formula  space group  case  functional  remark  result  expt.
La3Y3InGa2Ge3  C2, No. 5  (001) in-plane biaxial strain of -1.5%  DFT (PBEsol)  without LO-TO splitting  top zone-centre optical mode 203 cm^-1  -
h-BN  P63/mmc, No. 194  pressurized to 8 GPa  GFN1-xTB (tight binding)  -  computed smallest valence-to-conduction band gap at the same k-point 4.074 eV  BN (hexagonal (layered), P63/mmc): smallest direct gap = 6.42 eV (film, 300 K, photocurrent excitation spectroscopy)
Li2MgBr4  Cmmm, No. 65  [100], [001] shear strain component = +0.75%  HSE06 hybrid DFT  -  lowest zone-centre optic mode frequency (negative when imaginary) 60.46 cm^-1  -
HfSiGe2O8  Cmmm, No. 65  -  PET-OMAD-S (machine-learned potential)  -  volume 9.7 A^3/atom  -
ZrTi3N4O2  Amm2, No. 38  -  DFT (PBEsol)  doubtful: it relaxed to a cell whose proportions differ from the given one's by over 8%  longitudinal sound velocity vl (polycrystalline) 7.913 km/s; polycrystalline transverse sound velocity 3.386 km/s; Debye temperature ΘD from the average sound velocity 463.9 K  -
Ir2Ni  P-3m1, No. 164  -  MACE-MPA-0 (machine-learned potential)  -  volume 13.5 A^3/atom  -
CuNi3  Fmmm, No. 69  -  HSE06 hybrid DFT  doubtful  volume 11.4 A^3/atom  -
3R-MoS2  R3m  +3% uniaxial strain along [11-20], other dimensions held  rev-vdW-DF2  -  E_strained − E_unstrained 10.15 meV per atom; uniaxial normal stress (compression negative) 5.968 GPa  -